Computed values

Task: estimate the SCAN result for WNbCO (Pmma) (remark: doubtful: it includes the strain energy of another functional's geometry).
Answer: ΔEf -0.65 eV per atom

Task: estimate the rVV10 result for SnI₂ (R-3m).
Answer: calculated minimum vertical band gap 1.560 eV
Experiment gives SnI2 (layered 2H-PbI2 type (1T) monolayer, P-3m1) a band gap of 2.9 eV (monolayer, film, scanning tunnelling spectroscopy).

Q: What does LDA give for Ga₂YN₃ (C2/c)?
A: The me* is 0.17 m0.

Q: What does MACE-MPA-0 (machine-learned potential) give for L12 SnNi3 (Pm-3m)?
A: The VRH shear modulus G is 81.26 GPa, the modulus of elasticity (Hill average) is 210.2 GPa, the C11 is 246.2 GPa, the C12 is 131.5 GPa, the C44 is 102.6 GPa and the Poisson's ratio (Voigt–Reuss–Hill average) is 0.294.

Task: estimate the r2SCAN result for tetragonal Ta₅Si₃ (+0.5% biaxial strain parallel to (110)).
Answer: lattice constant a 6.536 angstrom, c-axis length 11.93 angstrom, ρ 12.89 g/cm³, average nearest-neighbor distance ⟨dNN⟩ 2.561 angstrom, d_min(Ta–first shell) 2.559 angstrom and first-shell Ta bond distance (max.) 3.220 angstrom
Experimentally, unstrained Ta5Si3 (T1, tetragonal, I4/mcm) has a = 9.88 Å. Experimentally, unstrained Ta5Si3 (α, I4/mcm) has a density of 13.1 g/cm³.

Q: What does PBEsol give for Rb3CrBr6 (I4/mmm)?
A: The atomic volume is 38.9 Å^3/atom.

Q: What does RPBE give for CoMo (R-3m) (remark: not the ground state)?
A: The calculated band-gap energy is 0.00 eV.

Task: estimate the r2SCAN result for PdTe2 (P-3m1) (on the lattice of NiTe2).
Answer: DOS within ~0.2 eV of EF 0.460 states/eV per atom

Q: What does PBEsol give for FeNi (Pmm2)?
A: The lattice constant a is 2.490 angstrom, the unit-cell parameter b is 3.457 angstrom, the c-axis length is 7.608 angstrom, the ρ is 8.713 g/cm³ and the average nearest-neighbor distance ⟨dNN⟩ is 2.460 angstrom.
When FeNi (tetrataenite, P4/mmm) is measured, the density is 8.28 g/cm³.

Q: What does MACE-MPA-0 (machine-learned potential) give for ordered Sn₀.₂Ge₀.₂Si₀.₆ (R3m)?
A: The lowest ω_opt(Γ) (< 0 if imaginary) is 47.57 1/cm.

Task: estimate the rVV10 result for calcite-type CdCO₃.
Answer: hole effective mass mh* harmonically averaged over directions 1.703 m0

Q: What does PBEsol give for MoCrMg₂O₈ (Amm2) (-0.75% axial strain in the [100] direction)?
A: The first-shell O bond distance (max.) is 1.793 angstrom and the average transverse strain is 0.133 %.

Q: What does r2SCAN give for TaTiO₄ (P-4m2) (under 16 GPa pressure)?
A: The total magnetic moment per atom is 0.16 μ_B/atom.

Q: What does PBE give for Na₅Sb₅P₆H₂ (Cm) (+1.5% shear deformation between [100] and [010])?
A: The hole effective mass mh* harmonically averaged over directions is 0.727 m0, the strain energy per atom is 0.187 meV/atom and the τ is 0.169 GPa.

Q: What does HSE06@PBE give for ideal beta-cristobalite SiO₂ (+3.6% axial strain in the [001] direction)?
A: The calculated minimum vertical band gap is 7.135 eV.
Measurements on unstrained SiO2 (P42/mnm) find an optical gap of 8.75 eV (single crystal, 290 K, optical absorption threshold).

Task: estimate the rev-vdW-DF2 result for PtWSe₂Te₂ (P2/m).
Answer: atomic volume 24.2 Å^3/atom